Computed values

Task: estimate the r2SCAN+rVV10 result for Bi5Se8 (F-43m).
Answer: volume per atom 33.0 A^3/atom

Q: What does r2SCAN+rVV10 give for K5CuP2 (R-3m)?
A: The volume per atom is 28.3 A^3/atom.

Q: What does DFT (r2SCAN) give for TaPt6Cu (P4/mmm)?
A: The volume per atom is 15.0 A^3/atom.

Task: estimate the DFT (r2SCAN) result for RaAg4S3 (Cmcm).
Answer: volume per atom 22.7 A^3/atom

Task: estimate the DFT (r2SCAN) result for TaNi6Cu (P-6m2).
Answer: volume per atom 11.4 A^3/atom

Q: What does DFT (r2SCAN) give for K2Cu2HfSe4 (C2/m)?
A: The volume per atom is 23.2 A^3/atom.

Task: estimate the DFT (r2SCAN) result for Sc4FeRh5 (P4/mmm).
Answer: volume per atom 15.9 A^3/atom

Q: What does r2SCAN+rVV10 give for C16H13ClO2S (P-1)?
A: The volume per atom is 9.8 A^3/atom.

Q: What does r2SCAN+rVV10 give for C7H3Cl2NO (P-1)?
A: The volume per atom is 12.6 A^3/atom.

Q: What does DFT (r2SCAN) give for Nb2CoRu5B2 (P4/mbm)?
A: The volume per atom is 12.7 A^3/atom.

Q: What does DFT (r2SCAN) give for Pt3GaB (R32)?
A: The volume per atom is 14.7 A^3/atom.

Q: What does DFT (r2SCAN) give for Zn13Ga3 (Amm2)?
A: The volume per atom is 17.2 A^3/atom.

Q: What does r2SCAN+rVV10 give for Rb2NdYSe4 (P2/m)?
A: The volume per atom is 31.2 A^3/atom.

Q: What does DFT (r2SCAN) give for La2PdSn3 (Pmm2)?
A: The volume per atom is 27.9 A^3/atom.

Q: What does r2SCAN+rVV10 give for Pt2IrTe6 (C2/m)?
A: The volume per atom is 26.8 A^3/atom.

Task: estimate the DFT (r2SCAN) result for SrMg2Au4Zn (R-3m).
Answer: volume per atom 20.6 A^3/atom

Task: estimate the r2SCAN+rVV10 result for ZrSnSe3S (Pmn21).
Answer: volume per atom 25.7 A^3/atom

Q: What does DFT (r2SCAN) give for CuGa5 (Cmmm)?
A: The volume per atom is 17.4 A^3/atom.

Task: estimate the DFT (r2SCAN) result for NiRh2Al4 (R-3m).
Answer: volume per atom 14.2 A^3/atom

Task: estimate the DFT (r2SCAN) result for BaZnAs2O7 (P2_1/c).
Answer: volume per atom 14.7 A^3/atom
Experimentally, it has a volume of 14.57 Å³/atom (293 K, diffraction).

Task: estimate the DFT (r2SCAN) result for Y3RuRh (P2_1/c).
Answer: volume per atom 23.2 A^3/atom

Task: estimate the r2SCAN+U result for CsCr2ZrO8 (P-3m1).
Answer: volume per atom 18.8 A^3/atom

Q: What does r2SCAN+U give for NiP3O9 (Pccn)?
A: The volume per atom is 12.1 A^3/atom.

Q: What does DFT (r2SCAN) give for NiPt12Cu6 (R-3)?
A: The volume per atom is 14.0 A^3/atom.